Computed values

Within DFT-PBEsol, MnFe2Ni9 (P-3m1) is found to have an average DOS within approximately ±0.4 eV of the Fermi level of 0.843 states/eV per atom, an electron spin polarization in an energy window around EF of -34.67 % and a maximum atom-resolved spin moment of 3.181 Bohr magnetons. Measurements on NiMnSb (F-43m) find an ordered moment of 3.85 μB (for Mn, XMCD sum rules). NiMnSb (I-4m2, tetragonal) was studied in AM05 (remark: not the ground state), where its average DOS within approximately ±0.4 eV of the Fermi level equals 0.580 states/eV per atom and its maximum atom-resolved spin moment equals 3.724 Bohr magnetons. LiFe6SnGe3 (R3m) (-2.4% biaxial strain in the (0001) plane, other dimensions held) was studied in DFT-PBEsol (remark: doubtful), where its average DOS within approximately ±0.4 eV of the Fermi level equals 0.737 states/eV per atom and its maximum atom-resolved spin moment equals 1.600 Bohr magnetons. Zr2SnMoS8 (P2/m, monoclinic) was studied in SCAN, where its average DOS within approximately ±0.4 eV of the Fermi level equals 0.247 states/eV per atom. Ge2Si5C5 (Cm, monoclinic) (at 4 GPa) was studied in DFT (r2SCAN) (remark: doubtful: the cells may differ in a second way, such as a distortion that only some of them made, so their differences needn't come from the stated change), where its average DOS within approximately ±0.4 eV of the Fermi level equals 0.237 states/eV per atom. InAgO (Cmme, orthorhombic) was studied in DFT-PBEsol, where its average DOS within approximately ±0.4 eV of the Fermi level equals 0.129 states/eV per atom. Within vdW-DF-cx, Zn2Cd3Sn3O8 (P4mm) (at 3 GPa) is found to have an average DOS within approximately ±0.4 eV of the Fermi level of 0.223 states/eV per atom. W4Hf3Si5 (Cm, monoclinic) (+0.75% biaxial strain in the (001) plane) was studied in DFT-PBE, where its average DOS within approximately ±0.4 eV of the Fermi level equals 0.509 states/eV per atom, its E_strain equals 1.591 meV per atom and its average in-plane normal stress (+ tensile, − compressive) equals 1.953 GPa. NbTiN2 (P-6, hexagonal) (on the lattice of NbRuN2) was studied in DFT (LDA), where its average DOS within approximately ±0.4 eV of the Fermi level equals 0.423 states/eV per atom. Ge2Sb4Se3Te5 (R3m, rhombohedral) was studied in rev-vdW-DF2, where its average DOS within approximately ±0.4 eV of the Fermi level equals 0.372 states/eV per atom. HfNb3O8 (R-3m, rhombohedral) was studied in DFT (r2SCAN), where its average DOS within approximately ±0.4 eV of the Fermi level equals 0.551 states/eV per atom. Co3NiSi8 (R-3m) was studied in DFT-PBE, where its average DOS within approximately ±0.4 eV of the Fermi level equals 0.278 states/eV per atom.